{"formula": "MgGeTeO6", "sg": "P312", "xc": "r2SCAN-L", "mean atomic volume [A^3/atom]": 11}
{"formula": "Tl2Cu2ZrSe4 (thallium copper zirconium selenide)", "sg": "C2/m", "case": "-0.5% biaxial strain in the (001) plane", "xc": "DFT-r2SCAN", "mean atomic volume [A^3/atom]": 24}
{"formula": "HgBrI", "sg": "Cmc21", "xc": "HSE06+D3", "mean atomic volume [A^3/atom]": 40}
{"formula": "NiBiNO", "sg": "P4/nmm", "case": "at 3 GPa", "xc": "PET-OMat-S (machine-learned potential)", "mean atomic volume [A^3/atom]": 14}
{"formula": "intermetallic Ni4AgPdSn8", "sg": "C2/m", "case": "-3% biaxial strain in the (001) plane", "xc": "HISS", "mean atomic volume [A^3/atom]": 18}
{"formula": "XeF2", "sg": "I4/mmm", "case": "at 4 GPa", "xc": "r2SCAN+D3(BJ)", "mean atomic volume [A^3/atom]": 18}
{"formula": "MgAgAlTe3 (magnesium silver aluminum telluride)", "sg": "Cm", "xc": "DFT-r2SCAN", "mean atomic volume [A^3/atom]": 32}
{"formula": "LiGaSTe", "sg": "Cc", "xc": "DFT-PBEsol", "mean atomic volume [A^3/atom]": 24}
{"formula": "C8H6N2O2Te4", "sg": "P-1", "case": "+3% biaxial strain in the (010) plane", "xc": "r2SCAN+D3(BJ)", "mean atomic volume [A^3/atom]": 15}
{"formula": "intermetallic Fe3Sn2", "sg": "R-3m", "case": "+2% uniaxial strain along [0001]", "xc": "PET-OMat-S (machine-learned potential)", "mean atomic volume [A^3/atom]": 17}
{"formula": "Ti6Ge2Pt", "sg": "P-62m", "xc": "r2SCAN-L", "mean atomic volume [A^3/atom]": 16}
{"formula": "intermetallic PtPd3Ni4", "sg": "Cm", "case": "spins ferromagnetic", "xc": "DFT-PBEsol", "mean atomic volume [A^3/atom]": 13}
{"formula": "SrTi3O7 (strontium titanium oxide)", "sg": "P2_1/m", "case": "-2% uniaxial strain along [100]", "xc": "DFT-PBEsol", "mean atomic volume [A^3/atom]": 12}
{"formula": "BaIrPtO6 (barium iridium platinum oxide)", "sg": "P312", "case": "+1% biaxial strain in the (0001) plane", "xc": "DFT-PBEsol", "remark": "doubtful", "mean atomic volume [A^3/atom]": 15}
{"formula": "intermetallic UAgAl", "sg": "P6_3/mmc", "xc": "SevenNet-l3i5 (machine-learned potential)", "mean atomic volume [A^3/atom]": 20}
{"formula": "BaSe (barium selenide)", "sg": "P6_3mc", "xc": "optB88-vdW", "mean atomic volume [A^3/atom]": 43, "experimental value": "BaSe (Fm-3m): volume 35.94 Å³/atom (diffraction)"}
{"formula": "CoNiV2Sb4 (cobalt nickel vanadium antimonide)", "sg": "P-3m1", "case": "+0.75% biaxial strain in the (0001) plane", "xc": "PET-OMAD-S (machine-learned potential)", "mean atomic volume [A^3/atom]": 18}
{"formula": "Au6Sn5", "sg": "C2/c", "xc": "DFT-r2SCAN", "mean atomic volume [A^3/atom]": 23}
{"formula": "Cd5BeS5Te", "sg": "P3m1", "xc": "DFT-PBEsol", "mean atomic volume [A^3/atom]": 24}
{"formula": "Hf2Si", "sg": "I4/mcm", "xc": "SevenNet-0 (machine-learned potential)", "mean atomic volume [A^3/atom]": 19}
{"formula": "LaYSbBi", "sg": "R3m", "xc": "DFT-HSE06", "mean atomic volume [A^3/atom]": 33}
{"formula": "CS14", "sg": "R-3m", "case": "+3% biaxial strain in the (0001) plane", "xc": "PET-OMAD-S+D3(BJ) (machine-learned potential)", "mean atomic volume [A^3/atom]": 23, "experimental value": "unstrained CS14 (R-3m): volume 25.30 Å³/atom (diffraction)"}
{"formula": "HfSn4S8Se2", "sg": "C2/m", "case": "-1.5% biaxial strain in the (001) plane", "xc": "SevenNet-l3i5+D3(BJ) (machine-learned potential)", "mean atomic volume [A^3/atom]": 23}
{"formula": "intermetallic Ba2PtNiZn6", "sg": "Fm-3m", "xc": "DFT-PBEsol", "mean atomic volume [A^3/atom]": 22}
{"formula": "Ag2SbGaSe4", "sg": "Fmm2", "xc": "DFT-r2SCAN", "mean atomic volume [A^3/atom]": 26}
{"formula": "C6H14AuN4O12", "sg": "P-1", "xc": "rVV10", "mean atomic volume [A^3/atom]": 9}
{"formula": "Y4SeTe2", "sg": "R-3m", "xc": "SG4", "mean atomic volume [A^3/atom]": 28}
{"formula": "intermetallic Sc4AuAg2Cd", "sg": "R-3m", "case": "+3% uniaxial strain along [0001]", "xc": "DFT-PBEsol", "mean atomic volume [A^3/atom]": 20}
{"formula": "Cs2Rh2NiS4", "sg": "Cmme", "xc": "DFT-r2SCAN", "mean atomic volume [A^3/atom]": 25}
{"formula": "In2GaPBi2", "sg": "I-4m2", "xc": "DFT (LDA)", "mean atomic volume [A^3/atom]": 30}
{"formula": "36H-SiC", "sg": "P3m1", "case": "-0.75% biaxial strain in the (0001) plane", "xc": "r2SCAN+D3(BJ)", "mean atomic volume [A^3/atom]": 10, "experimental value": "unstrained SiC (P3m1): volume 10.33 Å³/atom (diffraction)"}
{"formula": "PtAs (platinum arsenide)", "sg": "P6_3/mmc", "xc": "DFT-PBEsol", "mean atomic volume [A^3/atom]": 18}